First-principles data

We ran PBE on a (101̄0)-oriented film of Pd (about 14 Å thick, with Ru for the outermost Pd) and found that its mean NN distance is 2.714 Å, its thickness between the outermost atoms is 12.47 Å and its dNN between a substituted site and the rest of the film is 2.617 Å.
We ran HSE06@PBE on a (112̄0)-oriented film of K₂PtC₂ (about 10 Å thick (on the ordered crystal's own axes)) and found that its calculated bandgap energy is 1.51 eV.
We ran PBE on orthorhombic CaCu₂Pt₃ (#65) and found that its near-Fermi-level density of states (DOS, window half-width ≈ 0.4 eV) is 0.614 states/eV per atom.
When the (11-20) surface of MnZnS2 (P3m1) (5.8 Å film) is calculated with PBEsol (remark: not the ground state), the γ_surf is 0.53 J m-2.
When trigonal Si₃GeSn₂ (#156) is calculated with SevenNet-l3i5 (machine-learned potential), the volume per atom is 25.4 Å³/atom.
We ran PBE+D3(BJ) on rhombohedral Ga₅AlAs₆ (#146) and found that its calculated largest eigenvalue gap in the neighborhood of the Fermi level is 0.529 eV and its calculated highest occupied to lowest unoccupied eigenvalue gap is 0.529 eV.
When In4AlGa3O12 (R3) is calculated with PBE, the volume per atom is 11.5 Å³/atom.
When a Ge-for-Ga substitution (Ge_Ga) in tetragonal ordered In₀.₇₅Ga₀.₂₅P₀.₅As₀.₅ (#115) (1 in 4) is calculated with PBE, the lattice constant a is 4.226 Å, the length of lattice vector c is 11.92 Å, the mean dopant-site bond length (CN = 4) is 2.556 Å and the lattice volume change on a per-atom basis is 0.871 %.
We ran RPBE on Sb substituting for Cd in Pb3CdTe4 (R-3m) (1 in 4) (remark: doubtful: it includes the strain energy of another functional's geometry) and found that its substitution energy E_sub is 0.90 eV.
When monoclinic ordered Mg₀.₅Zn₀.₅O (#8) (under -2% of biaxial strain in the (10-10) plane) is calculated with revPBE+D3(BJ), the calculated largest eigenvalue gap in the neighborhood of the Fermi level is 1.931 eV and the calculated highest occupied to lowest unoccupied eigenvalue gap is 1.931 eV. Experimentally, Mg0.5Zn0.5O (alloy) has a band gap of 4.5 eV (film, metastable solid solution).
When a neutral Zr-site vacancy (V_Zr) in tetragonal ordered Hf₀.₅Zr₀.₅N (#123) (32-atom cell) is calculated with PBE (remark: doubtful), the near-Fermi-level density of states (DOS, window half-width ≈ 0.4 eV) is 0.312 states/eV per atom.
We ran PBE on a neutral Si vacancy (next to 3 Mo, 5 Si and 2 W) in W2MoSi6 (C222) (36-atom cell, from the pure elements) and found that its defect formation energy is 0.99 eV.
When an I-for-S substitution (I_S) in monoclinic ordered GeS₀.₅Te₀.₅ (#8) (under -2% of biaxial strain in the (100) plane ({0001} on the underlying hexagonal axes), 25% I) is calculated with PBEsol, the lattice constant a is 7.955 Å, the b lattice parameter is 3.902 Å, the length of lattice vector c is 6.664 Å, the mean dopant-site bond length (CN = 3) is 2.995 Å and the lattice volume change on a per-atom basis is 10.11 %.
When trigonal CdHg₂STe₂ (#156) is calculated with PBE, the formation enthalpy is -0.29 eV per atom.
We ran PBE on a 2D sheet of CrPS₄ and found that its ionization potential (IP) is 5.74 eV.
When a neutral Ta-site vacancy (V_Ta) in orthorhombic ZrTa₂Si₆ (#21) (36-atom cell, from the pure elements) is calculated with vdW-DF (remark: doubtful: it includes the strain energy of another functional's geometry), the defect formation energy is 3.40 eV.
When a 2D sheet of 1T-TaS₂ (1 layer) is calculated with LDA, the work function is 5.33 eV. Experimentally, TaS2 (P-3m1) has a work function of 5.2 eV.
When a neutral O-site vacancy (V_O) in rhombohedral La₂ScAlO₆ (#148) (30-atom cell, from the pure elements) is calculated with PBE, the defect formation energy is 6.20 eV.
We ran rev-vdW-DF2 on rhombohedral CdP₂SnS₆ (#148) and found that its calculated lowest direct bandgap is 1.407 eV.
When the (001) face of cubic PdSe₂ (9.4 Å film) is calculated with optB86b-vdW, the work function is 5.01 eV. Experimentally, PdSe2 (puckered pentagonal layered, Pbca) has a work function of 4.88 eV (film, 20 layers, Kelvin probe force microscopy).
When a (001) film of HfC (about 12 Å thick, with Nb for the outermost Hf) is calculated with PBE, the near-Fermi-level density of states (DOS, window half-width ≈ 0.2 eV) is 0.177 states/eV per atom.
We ran r2SCAN on the (0001) surface of Pb3Sn (P63/mmc) (14.1 Å film) and found that its calculated bandgap energy is 0.00 eV.
We ran PBE+D3(BJ) on hexagonal Ga₂AuBi₃ (#191) and found that its near-Fermi-level density of states (DOS, window half-width ≈ 0.2 eV) is 0.465 states/eV per atom.
We ran PW91 on a 2D sheet of HfSe₂ and found that its ionization potential (IP) is 5.43 eV.